Task: estimate the RPBE result for WTiO4 [#30].
Answer: volume 11.2 Å³ per atom

Q: What does DFT (PBE) give for ScAlO3 [#161] ((0001) biaxial strain, ε = +3%)?
A: The lattice constant a is 5.265 Å, the lattice constant c is 13.05 Å, the density is 3.814 g/cm³, the mean distance to the nearest neighbour is 1.963 Å, the shortest distance from Sc to its first shell of neighbours is 2.119 Å and the longest distance from Sc to its first shell of neighbours is 2.232 Å.
When unstrained ScAlO3 (perovskite, Pnma) is measured, the density is 4.28 g/cm³.

Q: What does DFT (PBE) give for t-ZrO2 ((110) biaxial strain, ε = -2.4%)?
A: The volume is 11.1 Å³ per atom.
Measurements on unstrained ZrO2 (P42/nmc) find a volume of 11.16 Å³/atom (diffraction).

Task: estimate the mBJ result for RbCd2AsSe [#119].
Answer: calculated smallest direct gap 0.497 eV

Task: estimate the MACE-MPA-0 (machine-learned potential) result for ordered HgS0.875Se0.125 [#156] (remark: without LO-TO splitting).
Answer: top optical phonon 259 cm⁻¹

Task: estimate the MACE-MPA-0 (machine-learned potential) result for SnMoS4 [#74].
Answer: volume 22.2 Å³ per atom

Task: estimate the r2SCAN meta-GGA result for Lu2FeCoC2 [#47] ((100) biaxial strain, ε = +2.4%) (remark: doubtful: the average over energy may be far from the value at the Fermi level itself, and can even change the other way).
Answer: density of states within about 0.2 eV of the Fermi level 0.360 states/eV per atom

Q: What does DFT-LDA give for TiNb5N6 [#155]?
A: The volume is 10.1 Å³ per atom.

Q: What does PET-OMAD-S (machine-learned potential) give for GaInAsSb [#156]?
A: The bulk modulus is 51 GPa.

Task: estimate the DFT (PBE) result for Ba2OTe [#166].
Answer: hole mass (harmonic mean over directions) 0.487 m_e, elastic constant C11 47.48 GPa, elastic constant C12 45.08 GPa, elastic constant C13 26.76 GPa and elastic constant C33 71.83 GPa

Task: estimate the DFT (PBE) result for cristobalite-type BPO4 [I-4] (-0.5% uniaxial strain along [100]).
Answer: volume 11.0 Å³ per atom
In experiments on unstrained BPO4 (I-4), the volume is 10.38 Å³/atom (diffraction).

Task: estimate the DFT (PBE) result for MgCd3Zn2O6 [#8] ((001) biaxial strain, ε = +0.8%).
Answer: lattice constant a 18.52 Å, lattice constant b 3.469 Å, lattice constant c 5.388 Å, density 5.644 g/cm³, mean distance to the nearest neighbour 2.069 Å and shortest distance from Zn to its first shell of neighbours 1.977 Å

Task: estimate the PBE+D3(BJ) result for WMoS4 [R3m] (+3% uniaxial strain along [11-20]).
Answer: mean transverse strain -0.668 %

Q: What does CHGNet 0.3.0 (machine-learned potential) give for Hf2N [#136] (+2% uniaxial deformation along [001])?
A: The volume is 15.6 Å³ per atom.

Q: What does DFT (PBE) give for Sb4Bi3Cl3 [#12]?
A: The density of states within about 0.2 eV of the Fermi level is 0.430 states/eV per atom.

Task: estimate the SevenNet-0 (machine-learned potential) result for a two-dimensional crystal of WReS4.
Answer: energy of formation -0.65 eV per atom

Task: estimate the r2SCAN meta-GGA result for ScTaCdAs [#59].
Answer: density of states within about 0.2 eV of the Fermi level 0.559 states/eV per atom

Q: What does PET-OMAD-S+D3(BJ) (machine-learned potential) give for MgCdPI [#156]?
A: The lowest optical phonon at the zone centre (negative if imaginary) is 31.32 cm⁻¹.

Q: What does DFT (PBE) give for Ca2V12As4P3 [#174]?
A: The net moment is 0.00 μB per atom.

Q: What does r2SCAN meta-GGA give for RuIn2 [#70]?
A: The volume is 18.3 Å³ per atom.

Q: What does DFT (PBEsol) give for NaBiHf2O6 [#99]?
A: The mean electron mass is 0.94 electron masses.

Task: estimate the DFT (PBEsol) result for cubic perovskite SrNbO3 ((001) biaxial strain, ε = +2.4%) (remark: doubtful).
Answer: energy relative to the unstrained cell 16.93 meV/atom

Task: estimate the PET-MAD-S 1.6 (machine-learned potential) result for ordered AlP0.5As0.5 [#5] (remark: without LO-TO splitting).
Answer: top optical phonon 436 cm⁻¹

Q: What does r2SCAN+rVV10 give for InPS2Te2 [#5]?
A: The calculated smallest direct gap is 0.593 eV.

Task: estimate the PET-MAD-S 1.6 (machine-learned potential) result for Au2InGaO4 [#12] (-2% uniaxial deformation along [001]).
Answer: energy relative to the unstrained cell 2.642 meV/atom and uniaxial stress, positive in tension -3.166 GPa

Q: What does PBE+U give for PbNiAsO4 [#2]?
A: The energy of formation is -1.38 eV per atom.

Q: What does EAM (force field) give for TiCoCu2 [#99] ((001) biaxial strain, ε = +1%) (remark: doubtful: it relaxed to a cell whose proportions differ from the given one's by over 8%)?
A: The energy relative to the unstrained cell is 0.544 meV/atom and the mean in-plane stress, positive in tension is 0.685 GPa.

Q: What does DFT (PBE) give for ordered W0.5Mo0.5Pt [#6]?
A: The density of states within about 0.2 eV of the Fermi level is 0.762 states/eV per atom.

Task: estimate the Tersoff (force field) result for zinc-blende GaAs ((110) biaxial strain, ε = +2%) (remark: without LO-TO splitting).
Answer: top optical phonon 338 cm⁻¹
When unstrained GaAs (F-43m) is measured, the highest zone-centre phonon is 268.2 cm⁻¹ (far-infrared ellipsometry).

Q: What does DFT (PBEsol) give for In2GaAlSb4 [P-4m2] (-1.2% biaxial strain in the (001) plane)?
A: The energy relative to the unstrained cell is 2.036 meV/atom and the mean in-plane stress, positive in tension is -0.859 GPa.

Task: estimate the DFT (PBEsol) result for CsVMo2O8 [#164].
Answer: lattice constant a 5.670 Å, lattice constant c 7.937 Å, density 3.785 g/cm³, mean distance to the nearest neighbour 1.903 Å, shortest distance from Cs to its first shell of neighbours 3.248 Å and longest distance from Cs to its first shell of neighbours 3.319 Å
Experimentally, it has a = 5.662, c = 7.976 Å (diffraction).

Q: What does PET-OMat-S (machine-learned potential) give for Zr2Ti2Ge3Si5 [#5]?
A: The volume is 16.2 Å³ per atom.